Hf3Al3C5 (P63/mmc, #194), +2% isotropic strain within the (0001) plane by r2SCAN → volume 12 Å³/atom
FeCu3Al2 (Pnma, #62) by PBE → volume 13 Å³/atom
B2 ScCu by r2SCAN → volume 17 Å³/atom; vs experimental value: volume = 17.26 Å³/atom (diffraction)
Ti2CrN3 (C2/m, #12) by MACE-MPA-0 (machine-learned potential) → volume 9 Å³/atom
Sb2S3 (antimony sulfide) (R-3m, #166), -0.5% isotropic strain within the (0001) plane by rVV10 → volume 25 Å³/atom; vs experimental value: unstrained Sb2S3 (Pnma): volume = 24.30 Å³/atom (diffraction)
CdCl2-type nickel(II) iodide (R-3m, #166) by rev-vdW-DF2 (remark: not the ground state) → volume 29 Å³/atom
cubic lanthanum gallate by optB88-vdW → volume 12 Å³/atom; vs experimental value: LaGaO3 (Pnma): volume = 11.78 Å³/atom (diffraction)
MnFe2Ni (P4/mmm, #123), -2% axial strain in the [001] direction by CHGNet 0.3.0 (machine-learned potential) → volume 11 Å³/atom
rock-salt silicon carbide, +1% isotropic strain within the (001) plane by PBE → volume 8 Å³/atom; vs experimental value: unstrained SiC (R3m): volume = 10.33 Å³/atom (diffraction)
ordered Ga0.75Al0.25P (Amm2, #38), -1% isotropic strain within the (001) plane by PBE → volume 21 Å³/atom
NbSn2S6 (P-3m1), at 4 GPa by rVV10 → volume 21 Å³/atom
fluorite PrO2 (Fm-3m) by PBEsol+U → volume 13 Å³/atom; vs experimental value: volume = 13.08 Å³/atom (diffraction)
ordered Mg0.75Zn0.25Se (Cmmm, #65) by PBE+D3 → volume 20 Å³/atom
Mg3Cd4SeTe6 (Cm, #8), -1% isotropic strain within the (001) plane by PBEsol → volume 32 Å³/atom
Ge3SiO8 (Cmmm) by PBEsol → volume 9 Å³/atom
ordered AlAs0.75Sb0.25 (R3m, #160) by PBE+D3(BJ) → volume 24 Å³/atom
GeSi9 (R3m), -0.75% biaxial strain in the (0001) plane by PBE → volume 20 Å³/atom
alpha-quartz-type carbon dioxide, at 2.5 GPa by PBEsol → volume 7 Å³/atom; vs experimental value: CO2 (Pa-3) at ambient pressure: volume = 14.82 Å³/atom (150 K, diffraction)
ordered Hf1.5Zr0.5N (Amm2, #38), -1.5% isotropic strain within the (100) plane by SevenNet-l3i5 (machine-learned potential) → volume 16 Å³/atom
ordered CdSe0.25Te0.75 (R3m, #160), +1% isotropic strain within the (10-10) plane by optB88-vdW → volume 35 Å³/atom
cubic perovskite cesium cadmium fluoride, -0.8% isotropic strain within the (001) plane by PBE → volume 19 Å³/atom
TlInSSe (P4/mmm, #123), +2.4% isotropic strain within the (100) plane by PET-MAD-S 1.6 (machine-learned potential) → volume 25 Å³/atom
ZrWMo2Se2Te6 (Pm), at 2 GPa by LDA → volume 23 Å³/atom
Co2PF (R-3m, #166) by PBEsol → volume 10 Å³/atom
NaCl (sodium chloride), at 2 GPa by PBE → volume 22 Å³/atom; vs experimental value: NaCl (Fm-3m) at ambient pressure: volume = 22.43 Å³/atom (298 K, diffraction)
Nb2S5 (I4/mmm, #139) by SevenNet-l3i5 (machine-learned potential) → volume 35 Å³/atom
SnAg2Cd (Fm-3m), at 12 GPa by PBE → volume 19 Å³/atom
Sc2TaNbO8 (I-4), -2% biaxial strain in the (001) plane by r2SCAN → volume 11 Å³/atom
Ge3Si3N8 (R3), +2.4% biaxial strain in the (10-10) plane by PBE → volume 11 Å³/atom
ordered Zr0.25Ti0.75Si (Cmc21, #36) by r2SCAN → volume 16 Å³/atom
Ru6Ir (P-3m1, #164), at 6 GPa by PBEsol → volume 13 Å³/atom
ordered ZnS0.5Se0.5 (P3m1, #156) by PET-OMAD-S (machine-learned potential) → volume 21 Å³/atom